Simulation summary

Within r2SCAN+rVV10, harmonic, Cs2HgSiTe4 (C2) is found to have a lowest optical phonon at Γ (negative if imaginary) by r2SCAN of 14 cm⁻¹, a highest phonon at Γ without the LO shift by r2SCAN of 351 cm⁻¹, a lowest phonon among the waves that double the cell (negative if imaginary) by r2SCAN of 8 cm⁻¹, a most imaginary phonon (negative, or 0 if there is none) by r2SCAN of 0 cm⁻¹, a top of the phonon spectrum by r2SCAN of 361 cm⁻¹ and a mean phonon frequency by r2SCAN of 102 cm⁻¹. marcasite-type RuSb2 (Pnnm) (element: Sb) was studied in r2SCAN+rVV10, harmonic, where its lowest optical phonon at Γ (negative if imaginary) by r2SCAN equals 94 cm⁻¹, its highest phonon at Γ without the LO shift by r2SCAN equals 249 cm⁻¹, its lowest phonon among the waves that double the cell (negative if imaginary) by r2SCAN equals 60 cm⁻¹, its most imaginary phonon (negative, or 0 if there is none) by r2SCAN equals 0 cm⁻¹, its top of the phonon spectrum by r2SCAN equals 263 cm⁻¹ and its mean phonon frequency by r2SCAN equals 166 cm⁻¹. Within r2SCAN, harmonic, Pd6Ag5Zn (P4/mmm) is found to have a lowest optical phonon at Γ (negative if imaginary) by r2SCAN of 37 cm⁻¹, a highest phonon at Γ without the LO shift by r2SCAN of 222 cm⁻¹, a lowest phonon among the waves that double the cell (negative if imaginary) by r2SCAN of 19 cm⁻¹, a most imaginary phonon (negative, or 0 if there is none) by r2SCAN of 0 cm⁻¹, a top of the phonon spectrum by r2SCAN of 232 cm⁻¹ and a mean phonon frequency by r2SCAN of 131 cm⁻¹. CaZn (Pm-3m) was studied in r2SCAN, harmonic, where its lowest optical phonon at Γ (negative if imaginary) by r2SCAN equals 164 cm⁻¹, its highest phonon at Γ without the LO shift by r2SCAN equals 164 cm⁻¹, its lowest phonon among the waves that double the cell (negative if imaginary) by r2SCAN equals 47 cm⁻¹, its most imaginary phonon (negative, or 0 if there is none) by r2SCAN equals 0 cm⁻¹, its top of the phonon spectrum by r2SCAN equals 198 cm⁻¹ and its mean phonon frequency by r2SCAN equals 122 cm⁻¹. dilithium peroxide (Li2O2) (P-6m2) was studied in r2SCAN, harmonic, where its lowest optical phonon at Γ (negative if imaginary) by r2SCAN equals 251 cm⁻¹, its highest phonon at Γ without the LO shift by r2SCAN equals 841 cm⁻¹, its lowest phonon among the waves that double the cell (negative if imaginary) by r2SCAN equals 70 cm⁻¹, its most imaginary phonon (negative, or 0 if there is none) by r2SCAN equals 0 cm⁻¹, its top of the phonon spectrum by r2SCAN equals 843 cm⁻¹ and its mean phonon frequency by r2SCAN equals 401 cm⁻¹. Experiment gives Li2O2 (P63/mmc) a highest zone-centre phonon of 788 cm⁻¹ (powder, Raman). ditantalum pentoxide (Ta2O5) (C2/c) was studied in r2SCAN, harmonic, where its lowest optical phonon at Γ (negative if imaginary) by r2SCAN equals 27 cm⁻¹, its highest phonon at Γ without the LO shift by r2SCAN equals 997 cm⁻¹, its lowest phonon among the waves that double the cell (negative if imaginary) by r2SCAN equals 19 cm⁻¹, its most imaginary phonon (negative, or 0 if there is none) by r2SCAN equals 0 cm⁻¹, its top of the phonon spectrum by r2SCAN equals 1021 cm⁻¹ and its mean phonon frequency by r2SCAN equals 364 cm⁻¹. Within r2SCAN, harmonic, half-Heusler TiPtGe is found to have a lowest optical phonon at Γ (negative if imaginary) by r2SCAN of 197 cm⁻¹, a highest phonon at Γ without the LO shift by r2SCAN of 248 cm⁻¹, a lowest phonon among the waves that double the cell (negative if imaginary) by r2SCAN of 87 cm⁻¹, a most imaginary phonon (negative, or 0 if there is none) by r2SCAN of 0 cm⁻¹, a top of the phonon spectrum by r2SCAN of 303 cm⁻¹ and a mean phonon frequency by r2SCAN of 190 cm⁻¹. Ti3Mo2Ge3 (P6_3/mcm) was studied in r2SCAN, harmonic, where its lowest optical phonon at Γ (negative if imaginary) by r2SCAN equals 82 cm⁻¹, its highest phonon at Γ without the LO shift by r2SCAN equals 333 cm⁻¹, its lowest phonon among the waves that double the cell (negative if imaginary) by r2SCAN equals 33 cm⁻¹, its most imaginary phonon (negative, or 0 if there is none) by r2SCAN equals 0 cm⁻¹, its top of the phonon spectrum by r2SCAN equals 334 cm⁻¹ and its mean phonon frequency by r2SCAN equals 200 cm⁻¹. Within r2SCAN, harmonic, Hg2In3 (I-43d) is found to have a lowest optical phonon at Γ (negative if imaginary) by r2SCAN of -13 cm⁻¹, a highest phonon at Γ without the LO shift by r2SCAN of 122 cm⁻¹, a lowest phonon among the waves that double the cell (negative if imaginary) by r2SCAN of -13 cm⁻¹ and a top of the phonon spectrum by r2SCAN of 123 cm⁻¹. Pt4Cu3Ge (I4/mmm) was studied in r2SCAN, harmonic, where its lowest optical phonon at Γ (negative if imaginary) by r2SCAN equals 74 cm⁻¹, its highest phonon at Γ without the LO shift by r2SCAN equals 220 cm⁻¹, its lowest phonon among the waves that double the cell (negative if imaginary) by r2SCAN equals -7 cm⁻¹ and its top of the phonon spectrum by r2SCAN equals 231 cm⁻¹. MgTiSb2O8 (Cmmm) was studied in r2SCAN, harmonic, where its lowest optical phonon at Γ (negative if imaginary) by r2SCAN equals 139 cm⁻¹, its highest phonon at Γ without the LO shift by r2SCAN equals 802 cm⁻¹, its lowest phonon among the waves that double the cell (negative if imaginary) by r2SCAN equals 94 cm⁻¹, its most imaginary phonon (negative, or 0 if there is none) by r2SCAN equals 0 cm⁻¹, its top of the phonon spectrum by r2SCAN equals 846 cm⁻¹ and its mean phonon frequency by r2SCAN equals 409 cm⁻¹. Within r2SCAN, harmonic, ScSbO4 (I-4m2) is found to have a lowest optical phonon at Γ (negative if imaginary) by r2SCAN of 179 cm⁻¹, a highest phonon at Γ without the LO shift by r2SCAN of 743 cm⁻¹, a lowest phonon among the waves that double the cell (negative if imaginary) by r2SCAN of 63 cm⁻¹, a most imaginary phonon (negative, or 0 if there is none) by r2SCAN of 0 cm⁻¹, a top of the phonon spectrum by r2SCAN of 811 cm⁻¹ and a mean phonon frequency by r2SCAN of 396 cm⁻¹. Sr2C12HF (P-6m2) (element: Sr) was studied in r2SCAN, harmonic, where its lowest optical phonon at Γ (negative if imaginary) by r2SCAN equals 46 cm⁻¹, its highest phonon at Γ without the LO shift by r2SCAN equals 1428 cm⁻¹, its lowest phonon among the waves that double the cell (negative if imaginary) by r2SCAN equals 25 cm⁻¹, its most imaginary phonon (negative, or 0 if there is none) by r2SCAN equals 0 cm⁻¹, its top of the phonon spectrum by r2SCAN equals 1500 cm⁻¹ and its mean phonon frequency by r2SCAN equals 734 cm⁻¹. Within r2SCAN+rVV10, harmonic, B3AsSe2 (R3m) is found to have a lowest optical phonon at Γ (negative if imaginary) by r2SCAN of 94 cm⁻¹, a highest phonon at Γ without the LO shift by r2SCAN of 976 cm⁻¹, a lowest phonon among the waves that double the cell (negative if imaginary) by r2SCAN of 16 cm⁻¹, a most imaginary phonon (negative, or 0 if there is none) by r2SCAN of 0 cm⁻¹, a top of the phonon spectrum by r2SCAN of 978 cm⁻¹ and a mean phonon frequency by r2SCAN of 416 cm⁻¹. Within r2SCAN, harmonic, TaZn5 (Cmmm) (element: Zn) is found to have a lowest optical phonon at Γ (negative if imaginary) by r2SCAN of 113 cm⁻¹, a highest phonon at Γ without the LO shift by r2SCAN of 216 cm⁻¹, a lowest phonon among the waves that double the cell (negative if imaginary) by r2SCAN of 63 cm⁻¹, a most imaginary phonon (negative, or 0 if there is none) by r2SCAN of 0 cm⁻¹, a top of the phonon spectrum by r2SCAN of 229 cm⁻¹ and a mean phonon frequency by r2SCAN of 144 cm⁻¹. calcium difluoride (CaF2) (Pnma) was studied in r2SCAN, harmonic, where its lowest optical phonon at Γ (negative if imaginary) by r2SCAN equals 89 cm⁻¹, its highest phonon at Γ without the LO shift by r2SCAN equals 426 cm⁻¹, its lowest phonon among the waves that double the cell (negative if imaginary) by r2SCAN equals 54 cm⁻¹, its most imaginary phonon (negative, or 0 if there is none) by r2SCAN equals 0 cm⁻¹, its top of the phonon spectrum by r2SCAN equals 511 cm⁻¹ and its mean phonon frequency by r2SCAN equals 256 cm⁻¹. As measured, CaF2 (fluorite, Fm-3m) has a highest zone-centre phonon of 320 cm⁻¹ (Raman spectroscopy). Hf4Be2GeSiTe2 (Pmm2) (element: Ge) was studied in r2SCAN+rVV10, harmonic, where its lowest optical phonon at Γ (negative if imaginary) by r2SCAN equals 85 cm⁻¹, its highest phonon at Γ without the LO shift by r2SCAN equals 687 cm⁻¹, its lowest phonon among the waves that double the cell (negative if imaginary) by r2SCAN equals 65 cm⁻¹, its most imaginary phonon (negative, or 0 if there is none) by r2SCAN equals 0 cm⁻¹, its top of the phonon spectrum by r2SCAN equals 699 cm⁻¹ and its mean phonon frequency by r2SCAN equals 243 cm⁻¹. AgSbO3 (F-43m) was studied in r2SCAN, harmonic, where its lowest optical phonon at Γ (negative if imaginary) by r2SCAN equals 48 cm⁻¹, its highest phonon at Γ without the LO shift by r2SCAN equals 825 cm⁻¹, its lowest phonon among the waves that double the cell (negative if imaginary) by r2SCAN equals 8 cm⁻¹, its most imaginary phonon (negative, or 0 if there is none) by r2SCAN equals 0 cm⁻¹, its top of the phonon spectrum by r2SCAN equals 845 cm⁻¹ and its mean phonon frequency by r2SCAN equals 331 cm⁻¹. Li2NiIn2O5 (C2/c) was studied in harmonic phonons (r2SCAN, with PBEsol+U's Born charges), where its lowest optical phonon at Γ (negative if imaginary) by r2SCAN equals 93 cm⁻¹, its highest phonon at Γ without the LO shift by r2SCAN equals 651 cm⁻¹, its lowest phonon among the waves that double the cell (negative if imaginary) by r2SCAN equals 64 cm⁻¹, its most imaginary phonon (negative, or 0 if there is none) by r2SCAN equals 0 cm⁻¹, its top of the phonon spectrum by r2SCAN equals 660 cm⁻¹ and its mean phonon frequency by r2SCAN equals 313 cm⁻¹. NiPt7Si8 (Pm) was studied in r2SCAN, harmonic, where its lowest optical phonon at Γ (negative if imaginary) by r2SCAN equals 21 cm⁻¹, its highest phonon at Γ without the LO shift by r2SCAN equals 430 cm⁻¹, its lowest phonon among the waves that double the cell (negative if imaginary) by r2SCAN equals 36 cm⁻¹, its most imaginary phonon (negative, or 0 if there is none) by r2SCAN equals 0 cm⁻¹, its top of the phonon spectrum by r2SCAN equals 431 cm⁻¹ and its mean phonon frequency by r2SCAN equals 211 cm⁻¹. BaMn2OTe2 (Imm2) was studied in harmonic phonons (r2SCAN+rVV10, with PBEsol+U's Born charges), where its lowest optical phonon at Γ (negative if imaginary) by r2SCAN equals 65 cm⁻¹, its highest phonon at Γ without the LO shift by r2SCAN equals 590 cm⁻¹, its lowest phonon among the waves that double the cell (negative if imaginary) by r2SCAN equals 39 cm⁻¹, its most imaginary phonon (negative, or 0 if there is none) by r2SCAN equals 0 cm⁻¹, its top of the phonon spectrum by r2SCAN equals 632 cm⁻¹ and its mean phonon frequency by r2SCAN equals 166 cm⁻¹. layered LiTiO2 was studied in r2SCAN, harmonic, where its lowest optical phonon at Γ (negative if imaginary) by r2SCAN equals 227 cm⁻¹, its highest phonon at Γ without the LO shift by r2SCAN equals 592 cm⁻¹, its lowest phonon among the waves that double the cell (negative if imaginary) by r2SCAN equals 88 cm⁻¹, its most imaginary phonon (negative, or 0 if there is none) by r2SCAN equals 0 cm⁻¹, its top of the phonon spectrum by r2SCAN equals 669 cm⁻¹ and its mean phonon frequency by r2SCAN equals 347 cm⁻¹. LiTl2FeF6 (Fm-3m) (element: Li) was studied in harmonic phonons (r2SCAN, with PBEsol+U's Born charges), where its lowest optical phonon at Γ (negative if imaginary) by r2SCAN equals 60 cm⁻¹, its highest phonon at Γ without the LO shift by r2SCAN equals 485 cm⁻¹, its lowest phonon among the waves that double the cell (negative if imaginary) by r2SCAN equals 36 cm⁻¹, its most imaginary phonon (negative, or 0 if there is none) by r2SCAN equals 0 cm⁻¹, its top of the phonon spectrum by r2SCAN equals 485 cm⁻¹ and its mean phonon frequency by r2SCAN equals 203 cm⁻¹. Within r2SCAN, harmonic, epsilon-tantalum(III) nitride (P-62m) is found to have a lowest optical phonon at Γ (negative if imaginary) by r2SCAN of 150 cm⁻¹, a highest phonon at Γ without the LO shift by r2SCAN of 696 cm⁻¹, a lowest phonon among the waves that double the cell (negative if imaginary) by r2SCAN of 106 cm⁻¹, a most imaginary phonon (negative, or 0 if there is none) by r2SCAN of 0 cm⁻¹, a top of the phonon spectrum by r2SCAN of 712 cm⁻¹ and a mean phonon frequency by r2SCAN of 400 cm⁻¹. Within r2SCAN, harmonic, LiHoMgWN4 (Pc) is found to have a lowest optical phonon at Γ (negative if imaginary) by r2SCAN of 82 cm⁻¹, a highest phonon at Γ without the LO shift by r2SCAN of 892 cm⁻¹, a lowest phonon among the waves that double the cell (negative if imaginary) by r2SCAN of 37 cm⁻¹, a most imaginary phonon (negative, or 0 if there is none) by r2SCAN of 0 cm⁻¹, a top of the phonon spectrum by r2SCAN of 918 cm⁻¹ and a mean phonon frequency by r2SCAN of 392 cm⁻¹. Within r2SCAN, harmonic, ZrNbC2 (P4/nmm) is found to have a lowest optical phonon at Γ (negative if imaginary) by r2SCAN of 151 cm⁻¹, a highest phonon at Γ without the LO shift by r2SCAN of 602 cm⁻¹, a lowest phonon among the waves that double the cell (negative if imaginary) by r2SCAN of 60 cm⁻¹, a most imaginary phonon (negative, or 0 if there is none) by r2SCAN of 0 cm⁻¹, a top of the phonon spectrum by r2SCAN of 692 cm⁻¹ and a mean phonon frequency by r2SCAN of 367 cm⁻¹. Ti2Ir4BeZn (R-3m) (element: Zn) was studied in r2SCAN, harmonic, where its lowest optical phonon at Γ (negative if imaginary) by r2SCAN equals 108 cm⁻¹, its highest phonon at Γ without the LO shift by r2SCAN equals 376 cm⁻¹, its lowest phonon among the waves that double the cell (negative if imaginary) by r2SCAN equals 65 cm⁻¹, its most imaginary phonon (negative, or 0 if there is none) by r2SCAN equals 0 cm⁻¹, its top of the phonon spectrum by r2SCAN equals 422 cm⁻¹ and its mean phonon frequency by r2SCAN equals 207 cm⁻¹. disodium disilicate (Na2Si2O5) (P2_1) was studied in r2SCAN, harmonic, where its lowest optical phonon at Γ (negative if imaginary) by r2SCAN equals 102 cm⁻¹, its highest phonon at Γ without the LO shift by r2SCAN equals 1096 cm⁻¹, its lowest phonon among the waves that double the cell (negative if imaginary) by r2SCAN equals 55 cm⁻¹, its most imaginary phonon (negative, or 0 if there is none) by r2SCAN equals 0 cm⁻¹, its top of the phonon spectrum by r2SCAN equals 1174 cm⁻¹ and its mean phonon frequency by r2SCAN equals 458 cm⁻¹. delafossite PrCuO2 was studied in r2SCAN+rVV10, harmonic, where its lowest optical phonon at Γ (negative if imaginary) by r2SCAN equals 114 cm⁻¹, its highest phonon at Γ without the LO shift by r2SCAN equals 671 cm⁻¹, its lowest phonon among the waves that double the cell (negative if imaginary) by r2SCAN equals -23 cm⁻¹, its most imaginary phonon (negative, or 0 if there is none) by r2SCAN equals -23 cm⁻¹ and its top of the phonon spectrum by r2SCAN equals 728 cm⁻¹. Within r2SCAN, harmonic, Ba2H3I (P-3m1) (element: H) is found to have a lowest optical phonon at Γ (negative if imaginary) by r2SCAN of 65 cm⁻¹, a highest phonon at Γ without the LO shift by r2SCAN of 866 cm⁻¹, a lowest phonon among the waves that double the cell (negative if imaginary) by r2SCAN of 37 cm⁻¹, a most imaginary phonon (negative, or 0 if there is none) by r2SCAN of 0 cm⁻¹, a top of the phonon spectrum by r2SCAN of 949 cm⁻¹ and a mean phonon frequency by r2SCAN of 398 cm⁻¹. Within r2SCAN+rVV10, harmonic, Cu2Be13Te14 (P3m1) is found to have a lowest optical phonon at Γ (negative if imaginary) by r2SCAN of 17 cm⁻¹, a highest phonon at Γ without the LO shift by r2SCAN of 501 cm⁻¹, a lowest phonon among the waves that double the cell (negative if imaginary) by r2SCAN of 9 cm⁻¹, a most imaginary phonon (negative, or 0 if there is none) by r2SCAN of 0 cm⁻¹, a top of the phonon spectrum by r2SCAN of 533 cm⁻¹ and a mean phonon frequency by r2SCAN of 265 cm⁻¹. Ba2Ti3O8 (C2/m) was studied in r2SCAN, harmonic, where its lowest optical phonon at Γ (negative if imaginary) by r2SCAN equals -74 cm⁻¹, its highest phonon at Γ without the LO shift by r2SCAN equals 692 cm⁻¹, its lowest phonon among the waves that double the cell (negative if imaginary) by r2SCAN equals -93 cm⁻¹, its most imaginary phonon (negative, or 0 if there is none) by r2SCAN equals -93 cm⁻¹ and its top of the phonon spectrum by r2SCAN equals 730 cm⁻¹.